{"compound": "NaBaYWO6", "space_group": "F-43m", "method": "LDA", "formation enthalpy [eV per atom]": -3.0}
{"compound": "hexagonal Mg6SeS5", "space_group": "P-62m", "method": "PBEsol", "calculated minimum direct energy gap [eV]": 3.140}
{"compound": "rhombohedral Pb6SnS7", "space_group": "R-3m", "method": "PBEsol", "formation enthalpy [eV per atom]": -0.5}
{"compound": "Cu2As", "space_group": "Fm-3m", "method": "PET-OMAD-S (machine-learned potential)", "V/N [A^3/atom]": 15, "expt.": "Cu2As (P4/nmm): volume = 14.21 Å³/atom (diffraction)"}
{"compound": "hexagonal W4Ni3", "space_group": "P6/mmm", "method": "EAM (force field)", "G_H [GPa]": 98.00, "Young's modulus (Voigt–Reuss–Hill average) [GPa]": 254.4, "C11 [GPa]": 391.8, "C12 [GPa]": 160.4, "C13 [GPa]": 106.2, "C33 [GPa]": 367.0}
{"compound": "tetragonal rutile tin dioxide", "system": "uniaxial strain ε = +0.8% along [110]", "method": "HISS", "remark": "without LO-TO splitting", "highest optical phonon frequency at Γ [cm-1]": 808, "expt.": "unstrained SnO2 (P42/mnm): highest zone-centre phonon = 781 cm⁻¹ (Raman)"}
{"compound": "TaMoAu", "space_group": "Cmmm", "method": "PET-OMat-S (machine-learned potential)", "formation enthalpy [eV per atom]": 0.0}
{"compound": "rhombohedral Mg2NH", "space_group": "R-3m", "method": "HSE06+BSE", "real part of the complex refractive index at 589 nm with excitonic effects": 2.314}
{"compound": "orthorhombic NbMo2", "space_group": "Cmcm", "system": "at 2 gigapascals", "method": "r²SCAN", "V/N [A^3/atom]": 16}
{"compound": "triclinic AgMnInS3", "space_group": "P1", "method": "HSE06", "remark": "doubtful", "m_h* (harmonic average over directions) [m₀]": 1.133}
{"compound": "cubic Zr6InZn", "space_group": "Pm-3", "method": "PBEsol", "remark": "without LO-TO splitting", "highest optical phonon frequency at Γ [cm-1]": 247}
{"compound": "orthorhombic Y2OS2", "space_group": "Ibam", "method": "PBEsol", "remark": "doubtful", "static ε_r": 18}